Simulation summary

Q: What does DFT-PBEsol give for Ga2Fe5Si [I4/mmm, #139] ((001) biaxial strain, ε = -0.75%)?
A: The density of electronic states g(E) within roughly 0.2 eV on either side of the Fermi level is 0.712 states/eV per atom, the near-EF spin polarization is 51.06 %, the largest on-site spin moment is 2.114 Bohr magnetons, the magnetocrystalline anisotropy energy (positive for an easy axis) is 0.029 meV atom⁻¹, the magnetocrystalline anisotropy energy density (positive for an easy axis) is 0.426 MJ/m³ and the orbital moment m_orb of the most strongly magnetic element is 0.004 Bohr magnetons.

Q: What does DFT-HSE06 give for rock-salt TlCl [Fm-3m] (-1% biaxial strain in the (110) plane)?
A: The computed bandgap is 3.25 eV.
Experiment gives unstrained TlCl (cubic, Pm-3m) a band gap of 3.2 eV.

Q: What does MS-B86bl give for ZrHf2O [Cc, #9]?
A: The ΔHf is -1.33 eV/atom.

Task: estimate the DFT-PBEsol result for ilmenite-type MgGeO3 [R-3] (-1% uniaxial strain along [1-100]).
Answer: atomic volume 9.7 A^3/atom
Experimentally, unstrained MgGeO3 (R-3) has a volume of 9.67 Å³/atom (diffraction).